{"compound": "La3AgO6", "space_group": "P2/m", "method": "HSEsol", "calculated VBM–CBM gap [eV]": 2.63}
{"compound": "β-tellurium trioxide", "experiment": "band gap 3.25 eV (VF3-type rhombohedral (phase I, beta-TeO3), powder)", "method": "HSE06", "calculated VBM–CBM gap [eV]": 3.00}
{"compound": "nickel orthovanadate", "space_group": "P4₃32, #212", "experiment": "Ni3V2O8 (Kagome staircase, Cmce): band gap 2.29 eV (single crystal, 300 K, optical absorption)", "method": "HSE06", "calculated VBM–CBM gap [eV]": 4.00}
{"compound": "FePtP₆", "space_group": "C2/m, #12", "method": "BEEF-vdW", "calculated VBM–CBM gap [eV]": 0.00}
{"compound": "Zn₂Al₂Se₅", "space_group": "Cmc2₁, #36", "method": "HSE06", "calculated VBM–CBM gap [eV]": 2.75}
{"compound": "Ni2Pt7", "space_group": "I4/mmm", "method": "r²SCAN", "calculated VBM–CBM gap [eV]": 0.00}
{"compound": "titanium oxysulfate", "space_group": "Pnma, #62", "method": "HSE06", "calculated VBM–CBM gap [eV]": 5.00}
{"compound": "Ca2YB2N4Cl", "space_group": "P-3m1", "method": "DD-r²SCANH with spin-orbit coupling", "calculated VBM–CBM gap [eV]": 5.21}
{"compound": "Ba16HgPt7O24", "space_group": "Cmmm", "method": "HSE06", "calculated VBM–CBM gap [eV]": 1.24}
{"compound": "ordered Ga₀.₂₅Al₃.₇₅CO₄", "space_group": "Pm, #6", "method": "HSE06", "calculated VBM–CBM gap [eV]": 5.10}
{"compound": "Sr7AgPd8F48", "space_group": "P-1", "method": "HSE06", "calculated VBM–CBM gap [eV]": 2.49}
{"compound": "ZnAl₂TiN₄", "space_group": "Pc, #7", "system": "start: r²SCAN", "method": "GW (G0W0 from r²SCAN)", "calculated VBM–CBM gap [eV]": 4.70}
{"compound": "Tl2SbF7", "space_group": "P-1", "method": "r²SCAN", "calculated VBM–CBM gap [eV]": 3.82}
{"compound": "ordered In₀.₅Al₀.₅Sb₀.₂₅As₀.₇₅", "space_group": "C2, #5", "method": "HSE06", "calculated VBM–CBM gap [eV]": 1.27}
{"compound": "Zr₃₆In₁₈N₁₉", "space_group": "P3m1, #156", "method": "r²SCAN", "calculated VBM–CBM gap [eV]": 0.00}
{"compound": "In₂AlAs₃", "space_group": "Cmc2₁, #36", "method": "r²SCAN+rVV10", "calculated VBM–CBM gap [eV]": 0.87}